HgSiO₃ (C2/m) by PBE+D3(BJ) -> calculated band gap Eg 0.7 eV
LiCaTiH₆ (F4̄3m), keeping the LiSrTiH₆ lattice by WC -> net magnetization 0.1 μ_B/atom
Tl₃Br₂I (P6̄m2) by DFT (PBEsol) -> cell parameter a 4.542 angstrom, unit cell dimension c 12.38 angstrom, theoretical density 6.758 g/cm3, avg. NN distance rNN 3.309 angstrom
HfMoFe₂Sb₂ (R3m) by DFT (PBE) -> calculated band gap Eg 0.4 eV
PtSi₂C₂Sn (Imm2), +2% uniaxial strain parallel to [100] by DFT (PBE) -> strain energy per atom 4.835 meV atom⁻¹, stress along the uniaxial loading direction (positive for tension) 5.276 GPa
wurtzite CdS (P6₃mc) by MACE-MPA-0 (machine-learned potential) -> lowest optical-branch frequency at the BZ center (negative for an imaginary mode) 40.02 cm⁻¹
MnP-type NiSi (Pnma), +3% biaxial strain in the (001) plane by GFN1-xTB (tight binding) (remark: doubtful: it relaxed to a cell whose proportions differ from the given one's by over 8%) -> average volume per atom 14 Å^3/atom; vs measured: unstrained NiSi (Pnma): volume = 12.10 Å³/atom (diffraction)
Fe₂CoAl (P4/mmm) by DFT (PBEsol) -> calculated band gap Eg 0.0 eV
ordered WGe₀.₅Si₁.₅ (Aem2) by DFT-LDA -> electronic DOS in a window of about ±0.4 eV centered on the Fermi energy 0.151 states/eV per atom
LiFeS₂O₈ (C2/m), under biaxial strain of +1.5% in the (100) plane by SevenNet-l3i5 (machine-learned potential) -> average volume per atom 13 Å^3/atom
RhAl (R3̄m) by PET-OMat-S (machine-learned potential) -> average volume per atom 14 Å^3/atom
CoCu (P6̄m2) by SevenNet-0 (machine-learned potential) -> bulk modulus 143 GPa
Na2Nb2O3Se3 (R3) by MACE-MPA-0 (machine-learned potential) -> formation enthalpy -1.5 eV per atom
WNbMo2 (Fm-3m) by DFT (r2SCAN) -> lowest optical-branch frequency at the BZ center (negative for an imaginary mode) 186.4 cm⁻¹
Ti₂Ni₂AlSb (R3m), under biaxial strain of -0.8% in the (0001) plane by PET-OMat-S (machine-learned potential) -> average volume per atom 16 Å^3/atom
ScPb₂NbO₆ (Pmm2), +1.6% uniaxial strain parallel to [010] by HSE03 -> calculated Eg (direct) 3.304 eV; vs measured: unstrained ScPb2NbO6 (alloy, Pm-3m): band gap = 3.2 eV (optical absorption edge)